Simulation summary

DFT (r2SCAN) gives FeSi-type OsSi (space group #198) a volume of 13.5 Å³/atom. Experimentally, OsSi (P213) has a volume of 13.22 Å³/atom (diffraction).
DFT (r2SCAN) gives MoNi₄Pd₃ (space group #139) a volume of 12.7 Å³/atom.
DFT (r2SCAN) predicts that La₅In₄Al (space group #123) has a volume of 30.3 Å³/atom.
r2SCAN+rVV10 predicts that AgVICl₆ (space group #1) has a volume of 26.9 Å³/atom.
r2SCAN+U gives K4AgCu3F12 (space group I4/mmm) a volume of 14.0 Å³/atom.
r2SCAN+rVV10 predicts that Tl₃La₂ScSe₆ (space group #12) has a volume of 29.6 Å³/atom.
DFT (r2SCAN) gives FeNi5Ir6 (space group Immm) a volume of 12.6 Å³/atom.
DFT (r2SCAN) predicts that ScNiPdSi₃ (space group #139) has a volume of 14.9 Å³/atom.
r2SCAN+rVV10 predicts that Rb₃HoAc₂Te₆ (space group #12) has a volume of 40.7 Å³/atom.
r2SCAN+rVV10 predicts that CsLiGaI3 (space group P21/m) has a volume of 41.1 Å³/atom.
r2SCAN+U+rVV10 gives NaLiVBr₆ (space group #5) a volume of 26.4 Å³/atom.
r2SCAN+rVV10 predicts that CuAuSn₂Se₄ (space group #42) has a volume of 24.5 Å³/atom.
DFT (r2SCAN) gives La₄RuPd (space group #15) a volume of 31.6 Å³/atom.
DFT (r2SCAN) gives FeRh₂Cu₂ (space group #166) a volume of 12.8 Å³/atom.
r2SCAN+U gives MnV₂O₆ (space group #162) a volume of 10.2 Å³/atom. When MnV2O6 (C2/m) is measured, the volume is 11.39 Å³/atom (diffraction).
r2SCAN+rVV10 predicts that TlIn₃Br₈ (space group #12) has a volume of 36.8 Å³/atom.